{"compound": "tricopper silicide (Cu3Si)", "space_group": "No. 59", "system": "Fe_Cu defect (site 1 of 2), 1-in-24 replacement", "method": "vdW-DF2", "density of states within about 0.4 eV of the Fermi level [states/eV per atom]": 0.313, "spin polarisation near the Fermi level [%]": -7.71}
{"compound": "LaFeAl11", "space_group": "No. 2", "system": "Vac_Al^{×} defect (next to 8 Al and 2 Fe), 26-atom supercell, referenced to the pure elements", "method": "PET-MAD-S 1.6 (machine-learned potential)", "defect formation energy [eV]": 0.73}
{"compound": "SiGe", "space_group": "Pmma", "experimental value": "Si0.5Ge0.5 (alloy, amorphous): optical gap = 1.45 eV (film, hydrogenated a-Si,Ge:H, about 50 at.% Ge, glow discharge, Tauc plot)", "method": "r2SCANh", "theoretical widest gap near the Fermi level [eV]": 1.039, "theoretical gap between filled and empty levels [eV]": 1.039}
{"compound": "TaNbMo2As8", "space_group": "No. 6", "method": "HSE06", "density of states within about 0.4 eV of the Fermi level [states/eV per atom]": 0.230, "energy of mixing from NbMoAs4 and TaMoAs4 in the P2/m structure [meV/atom]": 0.089}
{"compound": "Sn4Ge3Si5", "space_group": "No. 6", "system": "Bi_Sn defect (next to 2 Si and 2 Sn), 1-in-8 replacement", "method": "r2SCAN", "lattice constant a [Å]": 7.249, "lattice constant b [Å]": 4.159, "lattice constant c [Å]": 10.22, "mean distance from the doped site to its 4 nearest neighbours [Å]": 2.764, "change in volume per atom [%]": 1.172}
{"compound": "spinel magnesium indium selenide", "system": "In_Mg^{×} defect, 28-atom supercell, referenced to the pure elements", "method": "PBEsol", "defect formation energy [eV]": 1.75}
{"compound": "AgHgSBr", "space_group": "No. 51", "experimental value": "a = 9.648, b = 4.661, c = 9.426 Å (on the paper's own axes)", "method": "r2SCAN", "lattice constant a [Å]": 9.619, "lattice constant b [Å]": 4.675, "lattice constant c [Å]": 9.669}
{"compound": "Ti2PtAl3", "space_group": "P63/mmc", "system": "neutral Al-on-Pt antisite, 36-atom cell", "method": "BEEF-vdW", "remark": "doubtful", "net spin moment of the cell [μB]": 5.163}
{"compound": "Ga4NPAs2", "space_group": "No. 25", "system": "Sb_P defect, 1-in-4 replacement", "method": "PBEsol", "substitution energy [eV]": 0.79}
{"compound": "Ti6In2N", "space_group": "No. 164", "system": "Vac_In^{×} defect, 27-atom supercell, referenced to the pure elements", "method": "r2SCAN+D3(BJ)-ATM", "defect formation energy [eV]": 4.32}
{"compound": "NbW2Rh3Al6", "space_group": "Cmmm", "method": "r2SCAN", "density [g/cm³]": 8.894, "mean distance to the nearest neighbour [Å]": 2.599, "lattice constant a [Å]": 4.072, "lattice constant b [Å]": 12.14, "lattice constant c [Å]": 7.035, "mean distance from Nb to its 12 nearest neighbours [Å]": 2.864}
{"compound": "PdNiCuGa", "space_group": "No. 119", "method": "r2SCAN+SOC", "density of states within about 0.4 eV of the Fermi level [states/eV per atom]": 0.326}
{"compound": "anhydrous lithium hydroxide (LiOH)", "space_group": "No. 40", "experimental value": "LiOH (P4/nmm): refractive index = 1.464 (at 589 nm)", "method": "HSE06+BSE", "binding energy of the lowest direct exciton [eV]": 1.140, "energy of the lowest bright exciton [eV]": 5.416, "refractive index at 589 nm with excitons": 1.617}
{"compound": "SrTa4O11", "space_group": "No. 182", "system": "Ca_Ta defect (site 2 of 2), 1-in-8 replacement", "method": "PBEsol", "net spin moment of the cell [μB]": 3, "largest spin moment on one atom [μB]": 0.447}
{"compound": "In2SnGeO7", "space_group": "Cm", "method": "MACE-MPA-0 (machine-learned potential)", "transverse speed of sound in a polycrystal [km/s]": 2.708, "elastic Debye temperature [K]": 371.5}
{"compound": "RaAgPoF", "space_group": "No. 129", "system": "(100) facet, 9.4-Å-thick slab", "method": "r2SCAN", "electron affinity [eV]": 2.71}